When Sr2HfZrO6 (I4/m) is calculated with MACE-MPA-0 (machine-learned potential), the cell volume per atom is 14 Å^3/atom.
We ran DFT-PBE on monoclinic AlInN8Sc6 (P2/m, #10) and found that its cell volume per atom is 11 Å^3/atom.
We ran DFT-PBEsol on rhombohedral C2ScTa (R-3m, #166) and found that its cell volume per atom is 11 Å^3/atom.
We ran DFT-PBE on trigonal AlHf2Ru3 (P-3m1, #164) and found that its cell volume per atom is 16 Å^3/atom.
When rock-salt LiCl (Fm-3m) is calculated with DFT-r2SCAN, the cell volume per atom is 17 Å^3/atom. Measurements on it find a volume of 17.00 Å³/atom (diffraction).
We ran GFN1-xTB (tight binding) on CuAu-ordered Ga2AsP (P-4m2) and found that its cell volume per atom is 23 Å^3/atom.
We ran DFT-PBE on cubic H4K3Na (Pm-3m, #221) and found that its cell volume per atom is 21 Å^3/atom.
When tetragonal BrIRb2 (P4/mmm, #123) is calculated with revPBE, the cell volume per atom is 45 Å^3/atom.
When cubic AuGeSc (F-43m, #216) is calculated with DFT-r2SCAN, the cell volume per atom is 20 Å^3/atom. When AuGeSc (P63mc) is measured, the volume is 18.34 Å³/atom (diffraction).
We ran rev-vdW-DF2 on hexagonal InS (indium monosulfide) (P63/mmc, #194) and found that its cell volume per atom is 27 Å^3/atom. As measured, InS (Pnnm) has a volume of 23.29 Å³/atom (diffraction).
We ran rev-vdW-DF2 on trigonal Ge2S5Sc2 (P-3m1, #164) and found that its cell volume per atom is 21 Å^3/atom.
We ran DFT-PBEsol on In3GaSbP3 (Amm2) and found that its cell volume per atom is 26 Å^3/atom.
We ran PET-OMAD-S (machine-learned potential) on L12 TiZn3 (Pm-3m, #221) and found that its cell volume per atom is 14 Å^3/atom. When it is measured, the volume is 15.20 Å³/atom (diffraction).
We ran PET-MAD-S 1.6+D3(BJ) (machine-learned potential) on LaGaTe3 (P3m1) and found that its cell volume per atom is 36 Å^3/atom.
We ran DFT-PBEsol on triclinic CSi4Sn (P1, #1) and found that its cell volume per atom is 18 Å^3/atom.
When monoclinic Hf3Se5Te (Cm, #8) is calculated with PBE+D3(BJ), the cell volume per atom is 25 Å^3/atom.
When orthorhombic GeNbSi3Ti (C222, #21) is calculated with DFT-PBE, the cell volume per atom is 15 Å^3/atom.
When cubic B4NP3 (P-43m, #215) is calculated with DFT-r2SCAN, the cell volume per atom is 10 Å^3/atom.
We ran DFT (LDA) on cubic Te (tellurium) (Pm-3m, #221) and found that its cell volume per atom is 30 Å^3/atom. Experiment gives Te (P3121) a volume of 33.94 Å³/atom (diffraction).
When R-niobium pentoxide is calculated with MACE-MPA-0+D3(BJ) (machine-learned potential), the cell volume per atom is 14 Å^3/atom. Experimentally, it has a volume of 14.64 Å³/atom (diffraction).
When WC-type niobium nitride is calculated with DFT-PBEsol, the cell volume per atom is 11 Å^3/atom. When it is measured, the volume is 10.44 Å³/atom (diffraction).
When orthorhombic MoOS8W2 (Cmmm, #65) is calculated with DFT-PBEsol, the cell volume per atom is 26 Å^3/atom.
We ran DFT-PBEsol on hexagonal AsSr (P-62m, #189) and found that its cell volume per atom is 30 Å^3/atom.
When monoclinic NbSSe3W (Cm, #8) is calculated with PBE+D3(BJ), the cell volume per atom is 20 Å^3/atom.
We ran DFT-r2SCAN on trigonal GeSi2Sn (P31m, #157) and found that its cell volume per atom is 24 Å^3/atom.
When monoclinic As3Ga4In2N3 (Cm, #8) is calculated with PET-OMat-S (machine-learned potential), the cell volume per atom is 19 Å^3/atom.
We ran DFT-r2SCAN on zinc-blende ZnTe and found that its cell volume per atom is 29 Å^3/atom. Experiment gives it a volume of 28.22 Å³/atom (diffraction).
When CsAgCl2 (P4/mmm) is calculated with DFT-PBEsol, the cell volume per atom is 31 Å^3/atom. Measurements on CsAgCl2 (Cmcm) find a volume of 29.84 Å³/atom (diffraction).
We ran DFT-PBE on rutile tungsten dioxide (P42/mnm, #136) and found that its cell volume per atom is 11 Å^3/atom. Measurements on WO2 (P21/c) find a volume of 11.09 Å³/atom (diffraction).
We ran PET-MAD-S 1.6 (machine-learned potential) on monoclinic AlAsGa2P2 (Cm, #8) and found that its cell volume per atom is 21 Å^3/atom.
When monoclinic Cd2O6Sn3Zn (Cm, #8) is calculated with SevenNet-l3i5+D3(BJ) (machine-learned potential), the cell volume per atom is 18 Å^3/atom.
When triclinic Al2B2P3Sb (P1, #1) is calculated with SevenNet-0 (machine-learned potential), the cell volume per atom is 17 Å^3/atom.